Calculated properties

Within r2SCAN, GeSi3O8 (Immm) (-1.5% biaxial strain in the (001) plane) is found to have a calculated minimum direct energy gap of 4.958 eV. Cd4Se3Te (P3m1) (biaxially strained by +2.4% in the (0001) plane, cell otherwise fixed) was studied in bond-order (force field), where its strain energy Es equals 10.87 meV per atom and its mean in-plane normal stress in the tension-positive convention equals 2.350 GPa. SnHf5N8 (R-3m) (-2% (0001) biaxial strain) was studied in PBE, where its lattice strain Δd/d0 of the (0001) planes equals 1.632 %. AuSbO2 (R-3m) was studied in LDA, where its E_form equals -0.74 eV per atom. Within r2SCAN, K2PbCuBr6 (Fm-3m) (remark: doubtful) is found to have a near-Fermi-level density of states (DOS, window half-width ≈ 0.2 eV) of 0.197 states/eV per atom. Within PBEsol, BaSrSb4O12 (P2/m) (+2.25% uniaxial strain along [100]) is found to have a cell parameter a of 5.443 Å, a unit cell dimension b of 9.134 Å, a lattice parameter c of 5.558 Å, a crystallographic density Dx of 5.432 g/cm³, an average nearest-neighbor distance of 2.077 Å and a min. Sb–1NN distance of 1.998 Å. Within PET-MAD-S 1.6 (machine-learned potential), In2GaSb3 (Imm2) is found to have an E_form of -0.23 eV per atom. Within r2SCAN, FeNbSe4 (P-6m2) (remark: doubtful: it includes the strain energy of another functional's geometry) is found to have an E_form of -0.55 eV per atom. Within HSE06@PBE, α-Pb3SO6 is found to have a calculated Eg of 3.79 eV. A 2D sheet of HfZrO3Te (uniaxial ε = -1% along the shortest lattice translation) was studied in PBE, where its calculated minimum direct energy gap equals 1.441 eV. K2SiF6 (Fm-3m) (+0.5% biaxial strain in the (111) plane) was studied in HSE06@PBE, where its calculated minimum direct energy gap equals 10.41 eV. In the lab, unstrained K2SiF6 (Fm-3m) shows an optical gap of 9.6 eV (powder, 7.3 K, exciton peak in synchrotron VUV luminescence excitation spectrum). TaTiSe4 (P-6m2) was studied in PBE+D3(BJ), where its near-Fermi-level density of states (DOS, window half-width ≈ 0.2 eV) equals 0.651 states/eV per atom, its Hill shear modulus equals 34.06 GPa, its Young's modulus E in the Hill approximation equals 83.40 GPa, its single-crystal elastic constant C11 equals 151.3 GPa, its single-crystal elastic constant C12 equals 47.87 GPa and its single-crystal elastic constant C13 equals 12.03 GPa. Within AM05, KCdSb (P4/nmm) (-0.75% axial strain in the [110] direction) is found to have a mean atomic volume of 31.7 Å³ per atom. Within LDA, Co3NiSi8 (R-3m) is found to have a near-Fermi-level density of states (DOS, window half-width ≈ 0.4 eV) of 0.282 states/eV per atom. Within r2SCAN, MgSiP2 (magnesium silicon diphosphide) (Pna21) is found to have a calculated minimum direct energy gap of 2.281 eV. Experimentally, MgSiP2 (I-42d) has a band gap of 2.2 eV. Sc2CuS3Se (P-6m2) (-1.5% axial strain in the [11-20] direction) was studied in PBE+D3(BJ), where its calculated Eg equals 0.00 eV.